{"compound": "FN4Ti4", "space_group": "I4/mmm", "method": "r2SCAN", "formation energy per atom [eV/atom]": -2.15}
{"compound": "cesium lithium tantalum oxide Cs2LiTaO4", "space_group": "Cmc2_1", "method": "HSE06", "calculated bandgap [eV]": 5.60}
{"compound": "zinc molybdenum oxide ZnMo2O4", "space_group": "Pnma", "method": "r2SCAN+U", "lowest zone-center optical mode frequency found in either magnetic configuration [cm-1]": 81, "spin-phonon shift at the Brillouin zone centre [cm-1]": 109}
{"compound": "Mg3TaN3F", "space_group": "Pm-3m", "method": "r2SCAN", "reflectance difference between polarizations at 633 nm [points]": 0, "mean interband contribution to Im ε between 800 and 2500 nm": 1.2, "spectrally averaged (700–1350 nm) volume-normalised absorption of a small nanosphere in water [μm² per μm³]": 40.8, "spectrally averaged (400–700 nm) volume-normalised absorption of a small nanosphere in water [μm² per μm³]": 15.0}
{"compound": "YGeTaO6", "space_group": "P312", "method": "HSE06", "calculated smallest valence-to-conduction band separation at the same k-point [eV]": 5.29, "calculated band-gap energy (incl. SOC) [eV]": 5.11}
{"compound": "TiV2", "space_group": "P-3m1", "system": "(10-11) surface", "method": "r2SCAN+rVV10", "surface energy σ [J/m²]": 2.36}
{"compound": "strontium gallium niobium oxide Sr2GaNbO6", "space_group": "Fm-3m", "method": "PBE0", "calculated bandgap [eV]": 5.72, "observed": "Sr2GaNbO6 (I4/m): band gap = 3.8 eV (powder, diffuse reflectance)"}
{"compound": "gallium nitride Ga4N3", "space_group": "C2/m", "method": "a learned potential, harmonic, on a structure that the potential relaxed and DFT didn't", "wavenumber of the lowest-lying q = 0 optical phonon computed with an ML potential (negative for an unstable mode) [cm-1]": 80, "ω_max(Γ) (MLIP, no LO-TO splitting) [cm-1]": 646, "minimum phonon frequency over cell-doubling q-points with a machine-learned interatomic potential (negative values denote imaginary frequencies) [cm-1]": 50, "wavenumber of the largest imaginary mode from a machine-learned force field (written as negative, 0 if absent) [cm-1]": 0, "highest phonon wavenumber calculated with a machine-learning force field [cm-1]": 685, "MLIP-predicted mean phonon wavenumber [cm-1]": 336}